Simulation summary

- monoclinic Mg₃ZnO₄ (magnesium zinc oxide) (No. 12), biaxially strained by +1.5% in the (100) plane: LDA theoretical band gap 3.14 eV
- A15 IrTi₃: r2SCAN+SOC density of states within about 0.4 eV of the Fermi level 1.219 states/eV per atom
- cubic intermetallic V₃W₅ (No. 229), biaxially strained by +1.5% in the (110) plane: r2SCAN density of states within about 0.2 eV of the Fermi level 0.573 states/eV per atom, energy relative to the unstrained cell 8.690 meV/atom, mean in-plane stress, positive in tension 5.833 GPa
- cubic Au₃NbSe₄ (gold niobium selenide) (No. 215): PET-MAD-S 1.6 (machine-learned potential) lowest optical phonon at the zone centre (negative if imaginary) 18.77 cm⁻¹
- SiC (C2/m): PET-OMat-S (machine-learned potential) (remark: without LO-TO splitting) top optical phonon 929 cm-1; vs experimental value: SiC (3-layer polytype, F-43m): highest zone-centre phonon 795 cm⁻¹ (Raman)
- rhombohedral Na₂BaSnBr₆ (sodium barium tin bromide) (No. 146): PBEsol lowest optical phonon at the zone centre (negative if imaginary) 39.70 cm⁻¹, mean electronic relative permittivity 3.640, long-wavelength refractive index (mean over directions) 1.908, birefringence (extraordinary less ordinary index) -0.014
- tetragonal KGaSe₂ (potassium gallium selenide) (No. 122): B1WC volume 28.1 Å³/atom
- tetragonal CsKPdH₂ (cesium potassium palladium hydride) (No. 107): LDA (remark: without LO-TO splitting) top optical phonon 1783 cm-1
- RbScTe2 (R-3m), -0.5% uniaxial strain along [1-100]: r2SCAN mean transverse strain 0.129 %
- hexagonal YN (yttrium nitride) (No. 194): PET-OMat-S (machine-learned potential) energy of formation -1.69 eV/atom; vs experimental value: YN (Fm-3m): formation enthalpy -301 kJ/mol (298 K)
- orthorhombic KIO₃ (No. 31): PBEsol lowest optical phonon at the zone centre (negative if imaginary) -64.64 cm⁻¹
- WTiSi2C4 (P3m1): HSE06 lowest optical phonon at the zone centre (negative if imaginary) 59.17 cm⁻¹
- trigonal MnLaSbO₆ (No. 149), biaxially strained by -3% in the (101̄0) plane: HSE06 lowest optical phonon at the zone centre (negative if imaginary) 116.3 cm⁻¹
- cubic intermetallic Sc₂AlIn (No. 225): HSE06 density of states within about 0.2 eV of the Fermi level 0.386 states/eV per atom, mean Fermi velocity 4.162 10⁵ m/s, shear modulus (Hill average) 31.88 GPa, Young's modulus (Hill average) 83.96 GPa, elastic constant C11 85.95 GPa, elastic constant C12 71.68 GPa
- tetragonal intermetallic Rh₅Co (No. 123), under 6 GPa pressure: PET-OMat-S (machine-learned potential) volume 13.2 Å³/atom
- MgIn2GeN4 (I-42m), -0.5% biaxial strain in the (100) plane: PET-OMAD-S (machine-learned potential) lowest optical phonon at the zone centre (negative if imaginary) 132.3 cm⁻¹
- hexagonal HfMoB₄ (hafnium molybdenum boride) (No. 191): HSE06 (remark: doubtful: it includes the strain energy of another functional's geometry) energy of formation -0.68 eV/atom
- Ba2SrRe2O8 (R-3m): r2SCAN (remark: not the ground state; doubtful: two programs disagree under PBEsol) largest spin moment on one atom 0.882 μB
- tetragonal intermetallic SrPdAl₃ (No. 107), under +2.25% shear between [001] and [110]: HISS (remark: without LO-TO splitting) top optical phonon 292 cm-1
- LaYIr2B2N2 (P4mm): r2SCAN volume 13.6 Å³/atom
- Sc2Cu2GeSn (P3m1): r2SCAN energy of formation -0.64 eV/atom
- monoclinic K₂S₂O₅ (No. 11): HSE06 theoretical band gap 4.70 eV
- rhombohedral NbInO₂ (niobium indium oxide) (No. 166): PBEsol+DMFT largest lasting moment of a d shell in the paramagnet 0.177 μB, largest instantaneous moment of a d shell 1.546 μB, mass enhancement of the quasiparticles 1.150
- hexagonal HgInSe (mercury indium selenide) (No. 187): HSE06 theoretical band gap 0.68 eV